{"formula": "Ag2PdRuF8", "sg": "P-1", "xc": "DFT (r2SCAN)", "formation energy [eV/atom]": -1.57}
{"formula": "MnTcO4Cl", "sg": "C2/m", "xc": "r²SCAN+U", "formation energy [eV/atom]": -1.71}
{"formula": "ScZrTi", "sg": "P-3m1", "xc": "DFT (r2SCAN)", "formation energy [eV/atom]": 0.08}
{"formula": "Y4Ag3Sn", "sg": "I4/mmm", "xc": "DFT (r2SCAN)", "formation energy [eV/atom]": -0.46}
{"formula": "Sr2CuAl2", "sg": "Immm", "xc": "DFT (r2SCAN)", "formation energy [eV/atom]": -0.16}
{"formula": "Na3Tm2ScTe6", "sg": "C2/m", "xc": "r²SCAN+rVV10", "formation energy [eV/atom]": -1.50}
{"formula": "ordered Hf0.5Ti2.5Zn2", "sg": "P4/mmm", "xc": "DFT (r2SCAN)", "formation energy [eV/atom]": -0.17}
{"formula": "NaCaMgCrSi4O12", "sg": "C2", "xc": "r²SCAN+U", "formation energy [eV/atom]": -3.06}
{"formula": "BaNiZn3", "sg": "Cmcm", "xc": "DFT (r2SCAN)", "formation energy [eV/atom]": -0.17}
{"formula": "La3CuAg2", "sg": "Cmmm", "xc": "DFT (r2SCAN)", "formation energy [eV/atom]": -0.21}
{"formula": "monopotassium phosphoramidate (KPO3NH3)", "sg": "P21/c", "xc": "DFT (r2SCAN)", "formation energy [eV/atom]": -1.54}
{"formula": "Mg2Ni2Ga", "sg": "Immm", "xc": "DFT (r2SCAN)", "formation energy [eV/atom]": -0.28}
{"formula": "FrCoF6", "sg": "P-1", "xc": "r²SCAN+U", "formation energy [eV/atom]": -1.96}
{"formula": "CsAgHfCl6", "sg": "P-31c", "xc": "r²SCAN+rVV10", "formation energy [eV/atom]": -1.90}
{"formula": "GdPt", "sg": "Pnma", "xc": "DFT (r2SCAN)", "formation energy [eV/atom]": -1.28, "experiment": "formation enthalpy = -218.6 kJ/mol (powder, direct synthesis calorimetry)"}
{"formula": "C3H7MnNO6", "sg": "Pna21", "xc": "r²SCAN+U+rVV10", "formation energy [eV/atom]": -1.00}
{"formula": "Pd4Ag3Bi", "sg": "I4/mmm", "xc": "DFT (r2SCAN)", "formation energy [eV/atom]": -0.14}
{"formula": "NiRu3Al4", "sg": "Pmmm", "xc": "DFT (r2SCAN)", "formation energy [eV/atom]": -0.76}
{"formula": "KNaNpCl6", "sg": "P-31c", "xc": "r²SCAN+rVV10", "formation energy [eV/atom]": -2.24}
{"formula": "Au8Ge2Bi", "sg": "C2/m", "xc": "DFT (r2SCAN)", "formation energy [eV/atom]": 0.10}
{"formula": "La4GaPS2", "sg": "P2/m", "xc": "r²SCAN+rVV10", "formation energy [eV/atom]": -1.81}
{"formula": "Li4AgU3S8", "sg": "R-3m", "xc": "DFT (r2SCAN)", "formation energy [eV/atom]": -1.56}
{"formula": "BaIn4", "sg": "C2/m", "xc": "DFT (r2SCAN)", "formation energy [eV/atom]": -0.47}
{"formula": "MgPtZn", "sg": "P-62m", "xc": "DFT (r2SCAN)", "formation energy [eV/atom]": -0.66}
{"formula": "La2AgInSe5", "sg": "Pnma", "xc": "r²SCAN+rVV10", "formation energy [eV/atom]": -1.54}
{"formula": "C4H16ClN8NpO6", "sg": "C2/c", "xc": "r²SCAN+rVV10", "formation energy [eV/atom]": -0.85}
{"formula": "lanthanum borate (LaBO3)", "sg": "Ama2", "xc": "DFT (r2SCAN)", "formation energy [eV/atom]": -3.26}
{"formula": "C10H21NO3", "sg": "P21", "xc": "r²SCAN+rVV10", "formation energy [eV/atom]": -0.27}
{"formula": "Mg3Pd3Ga", "sg": "R-3m", "xc": "DFT (r2SCAN)", "formation energy [eV/atom]": -0.61}
{"formula": "MgCoCrS4", "sg": "Imma", "xc": "DFT (r2SCAN)", "formation energy [eV/atom]": -0.99}
{"formula": "Pb3(SeO3)2Cl2", "sg": "C2/c", "xc": "DFT (r2SCAN)", "formation energy [eV/atom]": -1.20}
{"formula": "Ti3Ru2Pt", "sg": "P4/mmm", "xc": "DFT (r2SCAN)", "formation energy [eV/atom]": -0.82}